Calculated properties

1. tin monosulfide (P4₂/mmc): DFT (PBEsol) volume 25.5 Å³ per atom [measured: SnS (Pnma): volume = 24.54 Å³/atom (diffraction)]
2. Ta₂Be (I4/mcm): DFT (PBEsol) resistivity at 300 K 36.1 μΩ cm